Computed values

Task: estimate the rVV10 result for Li2ZrMoO4 (P-6m2) (-3% biaxial strain in the (0001) plane).
Answer: calculated energy band gap 0.00 eV

Q: What does SCAN give for InGaZnO4 (R3m) (+1.2% biaxial strain in the (0001) plane)?
A: The calculated energy band gap is 1.62 eV.
Experimentally, unstrained InGaZnO4 (R-3m) has a band gap of 3.27 eV (powder, optical gap).

Q: What does hybrid DFT (HSE06) give for Cs3RbPt2Cl12 (P-4m2)?
A: The calculated energy band gap is 3.43 eV.

Q: What does DFT (PBEsol) give for sulvanite-type Cu3TaSe4 (P-43m) (+0.8% uniaxial strain along [111])?
A: The calculated energy band gap is 1.54 eV.
In the lab, unstrained Cu3TaSe4 (P-43m) shows a band gap of 2.35 eV.

Task: estimate the HSE06@PBE result for a 2D slab of SnHfO3.
Answer: calculated energy band gap 4.66 eV

Task: estimate the DFT (PBEsol) result for YScAlN3 (Imm2).
Answer: calculated energy band gap 0.48 eV

Task: estimate the revTPSS result for Ba2Ta2O7 (Imma).
Answer: calculated energy band gap 3.09 eV

Task: estimate the hybrid DFT (HSE06) result for Cu2In2SSe3 (C2).
Answer: calculated energy band gap 0.79 eV
As measured, CuInS0.5Se1.5 (alloy, I-42d) has a band gap of 1.0 eV (film, spray pyrolysis).

Q: What does GW (G0W0@PBE) give for zincblende AlAs (-3% uniaxial strain along [111])?
A: The calculated energy band gap is 1.84 eV.
Experiment gives unstrained AlAs (F-43m) a band gap of 2.16 eV.

Q: What does DFT-LDA give for NbRu3O8 (Cmmm) (-4.5% uniaxial strain along [100])?
A: The calculated energy band gap is 0.00 eV.

Task: estimate the PBEsol+D3(BJ) result for SrC2N2S2 (C2/c).
Answer: calculated energy band gap 3.77 eV

Q: What does HSE06@PBE give for Ruddlesden–Popper Li2SrNb2O7 (I4/mmm) (+1.5% uniaxial strain along [001])?
A: The calculated energy band gap is 3.48 eV.